We ran rev-vdW-DF2 on YZnPTe (R-3m) and found that its mean atomic volume is 25.0 A^3/atom. When Ir3Mn2Ge (P-3m1, no. 164) (under 6 GPa) is calculated with LDA, the mean atomic volume is 13.2 A^3/atom. We ran PET-MAD-S 1.6 (machine-learned potential) on CoCr (Pnma, no. 62) (under 5 GPa) and found that its mean atomic volume is 10.3 A^3/atom. In experiments on RuLuBa2O6 (Fm-3m), the volume is 14.15 Å³/atom (diffraction). When double perovskite RuLuBa2O6 (starting from the Fm-3m structure) is calculated with MACE-MPA-0 (machine-learned potential), the mean atomic volume is 14.6 A^3/atom.